DFT results

compound  space group  system  functional  remark  result  expt.
ordered ZnTe0.5S0.5  Pmc2_1  -  r2SCAN  -  theoretical density 5.065 g/cm³; average nearest-neighbor distance ⟨dNN⟩ 2.424 angstrom; mean S–neighbor distance (4 nearest neighbors) 2.370 angstrom; mean Te–neighbor distance (4 nearest neighbors) 2.624 angstrom  -
Cs2NaAlF6  Fm-3m  -  vdW-DF-cx  -  mean atomic volume 16 A^3/atom  Cs2NaAlF6 (R-3m): volume = 16.46 Å³/atom (diffraction)
Mg2Sc6O  Fm-3m  -  LDA  -  mean atomic volume 19 A^3/atom  -
In4NSb2As  Cm  -  r2SCAN  -  ΔEf -0.1 eV atom⁻¹  -
scheelite-type CaMoO4  -  biaxial ε∥ = -0.5%, (110) plane  MACE-MPA-0 (machine-learned potential)  -  mean atomic volume 14 A^3/atom  unstrained CaMoO4 (I41/a): volume = 12.98 Å³/atom (diffraction)
TaCu2In  Fm-3m  on the lattice of TaOs2In  OFR2  -  density of states within about 0.2 eV of the Fermi energy 0.493 states/eV per atom; average band velocity magnitude at EF 3.647 10⁵ m/s  -
ordered NaBr0.5Cl0.5  Cmmm  -  AM05  -  static relative permittivity 4  -
Li5Pt  P-62m  -  MACE-MPA-0 (machine-learned potential)  -  mean atomic volume 16 A^3/atom  -
LiAg  Fd-3m  -  r2SCAN  -  room-temperature resistivity 8 μΩ cm  -
hexagonal La2O3  -  +2% [1-100] uniaxial strain  PBEsol  -  strain energy 1.727 meV/atom; uniaxial normal stress (compression negative) 1.758 GPa  -
LaSI  R-3m  -  TM  doubtful: it includes the strain energy of another functional's geometry  ΔEf -2.1 eV atom⁻¹  -
ordered Cd0.75Zn0.25S0.75Te0.25  Pm  -  MACE-MPA-0+D3(BJ) (machine-learned potential)  without LO-TO splitting  highest optical phonon frequency at Γ 284 cm⁻¹  -
LuPtP  P-6m2  -  PET-OMAD-S (machine-learned potential)  -  ΔEf -1.3 eV atom⁻¹  -
Na2LiRhCl6  R3  -  PBEsol  without LO-TO splitting  highest optical phonon frequency at Γ 331 cm⁻¹  -
MgFeO4  Pnc2  -  r2SCAN  -  ΔEf -1.5 eV atom⁻¹  -
Ba2HfSe4  I4/mmm  -  HSE06  without LO-TO splitting  highest optical phonon frequency at Γ 232 cm⁻¹  -
SeO3  P6_322  -  PBEsol  -  lowest ω_opt(Γ) (< 0 if imaginary) 164.5 cm⁻¹  -
AgGa4AlSe8  P-42m  -  PBEsol  doubtful  direction-averaged optical dielectric constant 8.459; directionally averaged long-wavelength refractive index 2.909  -
Ag2AuTlTiO4  P-42m  -  r2SCAN  -  hole effective mass mh* harmonically averaged over directions 1.238 m_0  -
Mn2FeSi3  Cmmm  -  PBEsol  -  mean atomic volume 13 A^3/atom  -
Ba2CaGeTe4  P2/m  -  r2SCAN  -  ΔEf -1.5 eV atom⁻¹  -
Cu3AsSe3S  R3m  P = 2 GPa  MN15-L  -  density of states within about 0.2 eV of the Fermi energy 0.240 states/eV per atom  -
ZnSc2O  R3m  -  SevenNet-l3i5 (machine-learned potential)  -  Hill shear modulus 58.26 GPa; Young's modulus (Voigt–Reuss–Hill average) 153.7 GPa; C11 236.9 GPa; C12 140.5 GPa; C13 84.35 GPa; C33 199.8 GPa  -
CaCu4P2  R-3m  +1% biaxial strain in (0001), no Poisson relaxation  MS-B86bl  -  density of states within about 0.2 eV of the Fermi energy 0.193 states/eV per atom  -
CsRb2Ir3S6  Cm  -1% biaxial strain in the (001) plane  HSE06  -  lowest ω_opt(Γ) (< 0 if imaginary) 68.50 cm⁻¹  -
Mo2PtNi  Pmm2  on the lattice of Mo2PtAg  LDA  -  density of states within about 0.2 eV of the Fermi energy 0.888 states/eV per atom; average band velocity magnitude at EF 3.148 10⁵ m/s  -
AgAu2In  P4/mmm  -  r2SCAN  -  mean atomic volume 18 A^3/atom  -
Nb2FePtSn2  I-42d  -1.5% biaxial strain in the (100) plane  PET-OMat-S (machine-learned potential)  -  strain energy 7.463 meV/atom; average in-plane normal stress (+ tensile, − compressive) -4.172 GPa  -
YAgS2  P-3m1  lattice fixed to that of YAgSe2  DD-r²SCANH  -  computed Eg 3.1 eV  -
Cd5SSe3Te  R3m  +2.4% uniaxial strain along [11-20]  r2SCAN  -  average Poisson strain -0.862 %  -
BeLiVO4  I-4  biaxial ε∥ = +0.75%, (100) plane  PBEsol  -  lowest ω_opt(Γ) (< 0 if imaginary) 214.9 cm⁻¹; direction-averaged optical dielectric constant 3.528; directionally averaged long-wavelength refractive index 1.878  -
Ta5Co  Cmmm  -  r2SCAN  -  mean atomic volume 17 A^3/atom  -